Q: What does PBEsol give for La₃Zn (space group No. 221)?
A: The volume per atom is 28.5 Å³ per atom.

Task: estimate the MACE-MPA-0 (machine-learned potential) result for CoO₂Pt (space group No. 166).
Answer: volume per atom 10.9 Å³ per atom

Task: estimate the MACE-MPA-0 (machine-learned potential) result for Al₂CoRu (space group No. 139).
Answer: volume per atom 12.7 Å³ per atom

Task: estimate the PET-OMAD-S (machine-learned potential) result for AlAsInP (space group No. 25) (+0.5% [001] uniaxial strain).
Answer: volume per atom 24.1 Å³ per atom

Task: estimate the PET-OMat-S (machine-learned potential) result for Hf₃N₄Zr (space group No. 12) (-1.5% [010] uniaxial strain).
Answer: volume per atom 11.7 Å³ per atom

Q: What does EAM (force field) give for FeNi (space group No. 221)?
A: The volume per atom is 11.6 Å³ per atom.
When FeNi (P4/mmm) is measured, the volume is 11.49 Å³/atom (diffraction).

Task: estimate the PBE result for cubic BaO₃Ti ((111) in-plane biaxial strain of -1%).
Answer: volume per atom 12.9 Å³ per atom
As measured, unstrained BaO3Ti (Pm-3m) has a volume of 13.61 Å³/atom (diffraction).

Task: estimate the SevenNet-l3i5 (machine-learned potential) result for Ga₂Pt₃Sn₂ (space group No. 8).
Answer: volume per atom 19.6 Å³ per atom

Q: What does PET-OMat-S (machine-learned potential) give for CoNi₂O₆Te (space group No. 146) ((0001) in-plane biaxial strain of +1.5%)?
A: The volume per atom is 11.0 Å³ per atom.

Q: What does PBE+D3(BJ) give for LaLuO₃ (space group No. 156) ((0001) in-plane biaxial strain of -0.75%)?
A: The volume per atom is 14.5 Å³ per atom.

Q: What does LDA give for α-GaO₄P ((0001) in-plane biaxial strain of +1.2%)?
A: The volume per atom is 12.5 Å³ per atom.
Experimentally, unstrained GaO4P (P3121) has a volume of 12.60 Å³/atom (173 K, diffraction).

Q: What does PBEsol give for NaLiHgTe2 (space group P-4m2)?
A: The volume per atom is 30.1 Å³ per atom.

Task: estimate the PBEsol result for GeSi₃TaTi (space group No. 21).
Answer: volume per atom 14.4 Å³ per atom

Q: What does PBEsol give for MgO₃Si (space group No. 12) ((001) in-plane biaxial strain of -1%)?
A: The volume per atom is 9.1 Å³ per atom.
In experiments on unstrained MgO3Si (Pbca), the volume is 10.43 Å³/atom (diffraction).

Task: estimate the PBE+D3(BJ) result for As₂Se₃ (space group No. 12) (+1% [001] uniaxial strain).
Answer: volume per atom 23.0 Å³ per atom
When unstrained As2Se3 (C2/m) is measured, the volume is 23.13 Å³/atom (diffraction).

Task: estimate the PBE result for Nb3TiN4 (space group P-6m2) (-3% biaxial strain in the (0001) plane).
Answer: volume per atom 10.1 Å³ per atom